Computed values

Task: estimate the HSE06 result for TaRuSi (space group P-6m2, hexagonal).
Answer: calculated Eg 0.00 eV
In experiments on TaRuSi (Ima2), the band gap is 0 eV (a metal, no gap).

Task: estimate the HISS result for a sheet of PbZnSeTe (two layers, turned 180°, Se over a hollow).
Answer: calculated Eg 1.67 eV

Q: What does LDA give for Hf3Zr3Pt4Ni2 (space group Pm) (1 + 1 superlattice)?
A: The calculated Eg is 0.00 eV.

Task: estimate the PBEsol result for Ru3AsP (space group P3m1, trigonal) (1 + 1 superlattice).
Answer: calculated Eg 0.00 eV

Q: What does OFR2 give for ordered ScZr1.5Ti1.5P2 (space group Pmm2, orthorhombic) (1 + 1 superlattice)?
A: The calculated Eg is 0.00 eV.

Task: estimate the r2SCAN result for Ti4IrCu (space group P4/mmm, tetragonal).
Answer: calculated Eg 0.00 eV

Q: What does WC give for PbFCl-type LaSeF?
A: The calculated Eg is 1.07 eV.
In experiments on LaSeF (P4/nmm), the band gap is 2.3 eV (powder, diffuse reflectance).

Task: estimate the r2SCAN result for Ti2Ta2Ru2Co3Ni3 (space group R3m, rhombohedral) (2 + 2 superlattice).
Answer: calculated Eg 0.00 eV

Q: What does LDA give for V2Co3Rh3 (space group R-3m, rhombohedral) (1 + 1 superlattice)?
A: The calculated Eg is 0.00 eV.

Q: What does PBEsol give for CrRu2Zn2 (space group I4/mmm)?
A: The calculated Eg is 0.00 eV.

Task: estimate the r2SCAN result for Co4Pt2Cu3Ni3 (space group Pmm2, orthorhombic) (1 + 1 superlattice).
Answer: calculated Eg 0.00 eV

Q: What does r2SCAN give for HfCu3 (space group Pm-3m, cubic)?
A: The calculated Eg is 0.00 eV.

Q: What does r2SCAN give for YScTi4Co2 (space group Pm, monoclinic) (1 + 1 superlattice)?
A: The calculated Eg is 0.00 eV.

Q: What does revTPSS give for ordered IrSn0.5Ge0.5 (space group P-6m2, hexagonal) (1 + 1 superlattice)?
A: The calculated Eg is 0.00 eV.

Task: estimate the r2SCAN result for CdTeSe2 (space group C2/m, monoclinic).
Answer: calculated Eg 0.00 eV

Q: What does HSE06 give for CsNaZn2P2 (space group P4mm)?
A: The calculated Eg is 1.19 eV.

Task: estimate the PBEsol result for ordered Mo0.5W0.5Al5 (space group P321, trigonal) (2 + 2 superlattice).
Answer: calculated Eg 0.00 eV

Q: What does HSE06 give for CaLaCu2Si4 (space group Amm2, orthorhombic)?
A: The calculated Eg is 0.00 eV.

Q: What does HISS give for zircon-type GdAsO4?
A: The calculated Eg is 6.96 eV.

Task: estimate the AM05 result for ordered KAlSe0.5S1.5 (space group Cm, monoclinic).
Answer: calculated Eg 2.02 eV

Task: estimate the LDA result for Mg2Y3Al (space group P-3m1, trigonal).
Answer: calculated Eg 0.00 eV

Q: What does LDA give for Sr2Pd4ZnGe3 (space group P-4m2)?
A: The calculated Eg is 0.00 eV.

Q: What does PBEsol give for FeCo2Ga (space group Fm-3m)?
A: The calculated Eg is 0.00 eV.
Measurements on it find a band gap of 0 eV (metallic, no gap).

Task: estimate the SCAN result for TiNbCo2Cu2 (space group P-3m1, trigonal).
Answer: calculated Eg 0.00 eV